* Rb₂CdF₂Cl₂ in I4/mmm, tetragonal: B3LYP+SOC calculated band gap 5.39 eV
* Zr2TaC2N in I4/mmm: BEEF-vdW formation energy -0.96 eV per atom
* CaGe3S4 in Pm, +1.2% biaxial strain in the (010) plane: rVV10 energy relative to the unstrained cell 1.604 meV/atom, mean in-plane stress, positive in tension 0.928 GPa
* Hf₂Pt₂TlSb in I4̄2d, tetragonal: PET-OMAD-S (machine-learned potential) lowest optical phonon at the zone centre (negative if imaginary) 77.70 cm⁻¹, mean lattice thermal conductivity at 300 K 7.417 W/(m K), lattice thermal conductivity across the c axis at 300 K 7.711 W/(m K), lattice thermal conductivity along the c axis at 300 K 6.827 W/(m K), mean lattice thermal conductivity at 300 K with a single isotope of each element 7.446 W/(m K)
* MgHgS₂ in R3̄m, rhombohedral: MACE-MPA-0 (machine-learned potential) elastic constant C11 55.53 GPa, elastic constant C12 27.44 GPa, elastic constant C13 30.69 GPa, elastic constant C33 189.5 GPa, elastic constant C44 -0.24 GPa
* LaNiCuSi in P6̄m2, hexagonal: rev-vdW-DF2 (remark: doubtful: it includes the strain energy of another functional's geometry) formation energy -0.52 eV per atom
* Nb2N in P42/mnm: LDA volume 13.2 Å³ per atom
* Mg₂LaZn₂ in I4/mmm, tetragonal, biaxially strained by -3% in the (110) plane, cell otherwise fixed: HISS+SOC density of states within about 0.2 eV of the Fermi level 0.614 states/eV per atom, energy relative to the unstrained cell 18.08 meV/atom, mean in-plane stress, positive in tension -4.389 GPa
* BaS₃ in Aea2, orthorhombic, -2.4% uniaxial strain parallel to [010]: OFR2 volume 27.3 Å³ per atom; vs observed: unstrained BaS3 (P21212): volume = 24.16 Å³/atom (diffraction)
* Mg₅SeTe₄ in I4̄m2, tetragonal, (001) biaxial strain, ε = -2%: r2SCAN lattice constant a 4.420 Å, lattice constant c 32.46 Å, density 3.723 g/cm³, mean distance to the nearest neighbour 2.727 Å, shortest distance from Te to its first shell of neighbours 2.772 Å, longest distance from Te to its first shell of neighbours 2.778 Å
* ScPdBi in F4̄3m, cubic, same cell size and shape as LaPdBi: B3LYP (remark: doubtful: the run may have ended in a false, metastable or unconverged electronic or spin state) calculated band gap 0.32 eV
* MgZn5O6 in P-3m1, +0.5% uniaxial strain along [0001]: PBEsol lowest optical phonon at the zone centre (negative if imaginary) 64.96 cm⁻¹
* Cu₃Ag in I4/mmm, tetragonal, same cell size and shape as Pd₃Ag: HISS calculated band gap 0.00 eV
* CdHgSeTe in Pm, monoclinic, +1.6% uniaxial strain parallel to [001]: WC calculated band gap 0.00 eV
* zinc-blende BeS in F4̄3m, cubic, (110) biaxial strain, ε = -1%: r²SCAN+D3(BJ)-ATM energy relative to the unstrained cell 2.088 meV/atom, mean in-plane stress, positive in tension -2.375 GPa
* HfW3 in P4/mmm, on the lattice of HfNb3: r2SCAN resistivity times mean free path, ρλ (in the basal plane) 7.019 10⁻¹⁶ Ω m², resistivity times mean free path, ρλ (along c) 7.335 10⁻¹⁶ Ω m²